Calculated properties

| Crystal | Symmetry | Case | Theory | Remark | Work function [eV] | expt. |
|---|---|---|---|---|---|---|
| MgTaIr2 | P4/mmm | (110) surface, 8.5 Å film | DFT-r2SCAN | - | 4.7 | - |
| Lu-Au compound LuAu$_{4}$ | I4/m, no. 87 | (110) surface, 14.1 Å thick film | DFT (LDA) | - | 5.2 | - |
| TaCoTe$_{5}$ (tantalum cobalt telluride) | Cmcm, no. 63 | ultrathin sheet, 2L | DFT-PBEsol | - | 5.0 | - |
| Mg-Sc-Zn compound Mg$_{2}$ScZn | P4mm, no. 99 | (110) surface, 13.3 Å thick film | DFT (LDA) | - | 3.7 | - |
| Y-Au compound YAu$_{3}$ | Pmmn, no. 59 | (001) surface, 5.1 Å thick film | DFT-HSE06 | - | 4.1 | - |
| LaVN$_{2}$ (lanthanum vanadium nitride) | P3$_{1}$21, no. 152 | (10-10) surface, 6.4 Å thick film | DFT (LDA) | - | 3.7 | - |
| Pd-Au-In-Sn compound PdAu$_{3}$In$_{3}$Sn$_{3}$ | P3m1, no. 156 | (11-20) surface, 6.7 Å thick film | HISS | - | 4.4 | - |
| NbMoS$_{3}$Se | Cm, no. 8 | ultrathin sheet, 2L | r²SCAN+D3(BJ) | - | 5.9 | - |
| Nb$_{2}$VC$_{2}$ (niobium vanadium carbide) | - | (001) surface slab, around 11 Å in thickness, indices relative to the ordered structure's axes | optB88-vdW | - | 3.5 | - |
| Y3Pt2PdIn2Sn | Amm2 | (010) surface, 19.9 Å film | DFT-PBEsol | - | 3.6 | - |
| HfZr$_{3}$VN$_{5}$ (hafnium zirconium vanadium nitride) | I4mm, no. 107 | (110) surface, 4.5 Å thick film | HSE12s | not the ground state; doubtful: this k-mesh is coarse for a metal | 2.4 | - |
| Heusler ZrNi$_{2}$Sn | - | (110) surface, 11.0 Å thick film | DFT (LDA) | - | 4.3 | - |
| YRhAl$_{4}$Ge$_{2}$ (yttrium rhodium aluminum germanide) | R-3m, no. 166 | (11-20) surface, 8.2 Å thick film | DFT-HSE06 | - | 3.9 | - |
| Pd-Cu compound Pd$_{8}$Cu$_{3}$ | C2/m, no. 12 | (001) surface, 9.4 Å thick film | DFT-PBEsol | - | 4.7 | - |
| Y$_{3}$MnAl$_{3}$Ge$_{2}$ (yttrium manganese aluminum germanide) | P-62m, no. 189 | (10-10) surface, 11.9 Å thick film | DFT-r2SCAN | not the ground state | 3.0 | - |
| Lu2BiO2 | I4/mmm | (101) surface, 10.9 Å film | r²SCAN+D3(BJ)-ATM | doubtful | 2.6 | - |
| Ta-Rh-Zn compound TaRh$_{2}$Zn | I4/mmm, no. 139 | (100) surface, 6.1 Å thick film | WC | - | 4.3 | - |
| Cr-Ir compound CrIr$_{4}$ | I4/m, no. 87 | (001) surface, 5.7 Å thick film | DFT-r2SCAN | - | 5.2 | - |
| Pt-Ni-Cu-Al compound Pt$_{2}$NiCuAl$_{6}$ | Cm, no. 8 | (010) surface, 4.1 Å thick film | GAM | - | 4.5 | - |
| Mo-Ni-Zn compound MoNi$_{2}$Zn | P4/mmm, no. 123 | (110) surface, 9.3 Å thick film | BEEF-vdW | - | 4.7 | - |
| Pd | Fm-3m, no. 225 | (111) surface, 8.9 Å thick film | DFT-r2SCAN | - | 5.3 | work function 5.44 eV ((111) face) |
| Rh-Cu compound RhCu$_{5}$ | R32, no. 155 | (10-10) surface, 3.8 Å thick film | r²SCAN+SOC | - | 4.6 | - |
| ZrSeTe | P6$_{3}$mc, no. 186 | ultrathin sheet, 5L | optB86b-vdW | - | 5.0 | - |
| TiMnSb (titanium manganese antimonide) | Pnma, no. 62 | (010) surface, 7.6 Å thick film | DFT-PBEsol | doubtful | 4.2 | - |